Compound; Space group; System; Method; Remark; Result; measured
B3N2P; R32; -; PBE+D3; -; "calculated widest gap near the Fermi level 1.697 eV; calculated gap between filled and empty levels 1.697 eV"; -
YLuTa2O8 (yttrium lutetium tantalum oxide); P2, monoclinic; -; PBEsol; -; "calculated widest gap near the Fermi level 4.044 eV; calculated gap between filled and empty levels 4.044 eV"; -
Ga5Al3Se8 (gallium aluminum selenide); P3m1, trigonal; Si at the Al position (Si_Al) (site 2 of 3), sublattice concentration 1/12; r2SCAN+D3(BJ); doubtful: the moment doesn't fit the electron count, so bands are partly filled on this k-mesh; "calculated widest gap near the Fermi level 0.846 eV; calculated gap between filled and empty levels 0.000 eV"; -
ScAl3N4; Cm; Hf substituting for Sc (site 2 of 2), 1 in 4; r2SCAN; -; "calculated widest gap near the Fermi level 3.135 eV; calculated gap between filled and empty levels 0.493 eV"; -
tungsten(IV) sulfide; -; neutral S vacancy defect (Vac_S) in a sheet, in-plane strain εxx = εyy = +1.2%, 36 atoms per cell; HSEsol; -; "calculated widest gap near the Fermi level 1.842 eV; calculated gap between filled and empty levels 1.842 eV"; -
C5 Si3 Ti2; R3m, rhombohedral; N at the C position (N_C) (site 3 of 5), dopant: N, 6.67%; HSE06; -; "calculated widest gap near the Fermi level 1.114 eV; calculated gap between filled and empty levels 0.176 eV; net spin moment of the cell 1 μB; largest spin moment on one atom 0.171 μB"; -
α-trisilicon tetranitride; -; C at the N position (C_N) (site 2 of 4), sublattice concentration 1/16; B3LYP; doubtful: the run may have ended in a false, metastable or unconverged electronic or spin state; "calculated widest gap near the Fermi level 3.889 eV; calculated gap between filled and empty levels 0.000 eV; net spin moment of the cell 0.000 μB; largest spin moment on one atom 0.000 μB"; undoped Si3N4 (P31c): optical gap 5.6 eV (powder, diffuse reflectance edge)
PbSb2O6-type strontium metaantimonate; -; -; HSE06; -; "calculated widest gap near the Fermi level 4.343 eV; calculated gap between filled and empty levels 4.343 eV"; band gap 5.0 eV (powder, optical)
Ni1 O3 Sb1; R3, rhombohedral; neutral Sb vacancy defect (Vac_Sb) (site 2 of 2), simulation box of 40 atoms; r2SCAN; -; "calculated widest gap near the Fermi level 1.314 eV; calculated gap between filled and empty levels 0.000 eV"; -
Ga3 In1 S2 Se2; P3m1, trigonal; -; HSE06@PBE; -; "calculated widest gap near the Fermi level 1.743 eV; calculated gap between filled and empty levels 1.743 eV"; -
Li3BN2; I41/amd; neutral Li vacancy (8-fold site), 24-atom cell; PBE0; -; "calculated widest gap near the Fermi level 4.245 eV; calculated gap between filled and empty levels 0.000 eV"; -
InGa2AlO6; R3; neutral Ga-on-Al antisite, 40-atom cell; HSE06@PBE; -; "calculated widest gap near the Fermi level 4.241 eV; calculated gap between filled and empty levels 4.241 eV"; -
LaY2LuO6 (lanthanum yttrium lutetium oxide); P3m1, trigonal; Hf at the Y position (Hf_Y) (4-fold site), sublattice concentration 1/6; r2SCAN0; doubtful; "calculated widest gap near the Fermi level 5.031 eV; net spin moment of the cell 0.500 μB; largest spin moment on one atom 0.049 μB"; -
MgZnO2 (magnesium zinc oxide); P-4m2, tetragonal; Au at the Mg position (Au_Mg), +2% biaxial strain in the (001) plane, 1/8 doping; vdW-DF-C09; -; "calculated widest gap near the Fermi level 0.954 eV; calculated gap between filled and empty levels 0.123 eV"; MgZnO2 (alloy, P63mc): band gap 4.5 eV (film)
As1 Ga2 P1; R3m, rhombohedral; -; HSE06@PBE; -; "calculated widest gap near the Fermi level 1.845 eV; calculated gap between filled and empty levels 1.845 eV"; As1 Ga2 P1 (alloy, F-43m): band gap 2.0 eV (300 K)
Al3 As1 Ga3 P5; P1, triclinic; -; PBE; -; "calculated widest gap near the Fermi level 1.525 eV; calculated gap between filled and empty levels 1.525 eV"; -
thallium monochloride; Cmcm, orthorhombic; Pb at the Tl position (Pb_Tl), 25% Pb-doped, under -0.5% (100) epitaxial strain; PBE; -; "calculated widest gap near the Fermi level 1.145 eV; calculated gap between filled and empty levels 0.000 eV"; undoped TlCl (CsCl structure, Pm-3m): band gap 3.25 eV (4.2 K, indirect, X6+ to R6-)
CdZn4O5 (cadmium zinc oxide); Cm, monoclinic; neutral O vacancy defect (Vac_O) (site 2 of 5), simulation box of 30 atoms; r2SCAN; -; "calculated widest gap near the Fermi level 1.200 eV; calculated gap between filled and empty levels 1.200 eV"; -
ScGe2SbTe5; P3m1; -; PBE; -; "calculated widest gap near the Fermi level 0.423 eV; calculated gap between filled and empty levels 0.423 eV"; -
SnP2O7; P-1; F substituting for O (site 5 of 7), 1 in 28; PBE; -; "calculated widest gap near the Fermi level 2.539 eV; calculated gap between filled and empty levels 0.231 eV"; -
Ge1 O6 Sn1 Zn2; R3, rhombohedral; Au at the Zn position (Au_Zn) (3-fold site), sublattice concentration 1/8; PBE+D3; -; "calculated widest gap near the Fermi level 0.967 eV; calculated gap between filled and empty levels 0.000 eV"; -
Ga8 S1 Se4 Te3; P3m1, trigonal; Zn at the Ga position (Zn_Ga) (site 3 of 8), sublattice concentration 1/24; vdW-DF2; -; "calculated widest gap near the Fermi level 0.294 eV; calculated gap between filled and empty levels 0.000 eV"; -
lutetium(III) fluoride; P-3m1, trigonal; -; HSE06@PBE; -; "calculated widest gap near the Fermi level 9.787 eV; calculated gap between filled and empty levels 9.787 eV"; -
MgHfO3; R3c; neutral Hf vacancy, 40-atom cell; PW91; -; "calculated widest gap near the Fermi level 4.468 eV; calculated gap between filled and empty levels 0.000 eV"; -
barium monoselenide; I4/mmm, tetragonal; neutral Se vacancy defect (Vac_Se), (001)-oriented, in-plane biaxial strain of -0.75%, supercell size 32 atoms; LDA; doubtful: a missing or small moment may come from starting with too little spin, or none; calculated widest gap near the Fermi level 1.782 eV; undoped BaSe (NaCl type, Fm-3m): band gap 3.42 eV (single crystal, 2 K, indirect, X conduction band to Γ valence band)
O7 Sc1 Si2 Y1; C2, monoclinic; neutral O vacancy defect (Vac_O) (site 2 of 4), simulation box of 33 atoms; WC; -; "calculated widest gap near the Fermi level 2.764 eV; calculated gap between filled and empty levels 2.764 eV"; -
Ge1 O2 S2 Si1; C2, monoclinic; neutral Si-on-Ge antisite (Si_Ge) (next to 4 O), simulation box of 24 atoms; r2SCAN; -; "calculated widest gap near the Fermi level 2.779 eV; calculated gap between filled and empty levels 2.779 eV"; -
moly disulfide; -; P at the S position (P_S) in a sheet, dopant: P, 7.14%; HSE06; -; "calculated widest gap near the Fermi level 1.743 eV; calculated gap between filled and empty levels 0.487 eV; net spin moment of the cell 1 μB; largest spin moment on one atom 0.222 μB"; -
wurtzite cadmium monosulfide; -; neutral F interstitial (F_i), simulation box of 36 atoms; revPBE+D3(BJ); -; "calculated widest gap near the Fermi level 1.422 eV; calculated gap between filled and empty levels 0.000 eV"; undoped CdS (P63mc): band gap 2.58 eV (at 1.3 K)
hexagonal tungsten bronze-type aluminium trifluoride; -; -; LDA; -; "calculated widest gap near the Fermi level 7.460 eV; calculated gap between filled and empty levels 7.460 eV"; AlF3 (R-3c): band gap 11.0 eV (approximate value)
Al2 As2 Ga1 P1; Cm, monoclinic; -; r2SCAN; -; "calculated widest gap near the Fermi level 1.764 eV; calculated gap between filled and empty levels 1.764 eV"; -
Sc3Zn2InO8 (scandium zinc indium oxide); Cm, monoclinic; neutral O vacancy defect (Vac_O) (site 5 of 8), simulation box of 28 atoms; PBE0; -; "calculated widest gap near the Fermi level 3.139 eV; calculated gap between filled and empty levels 3.139 eV"; -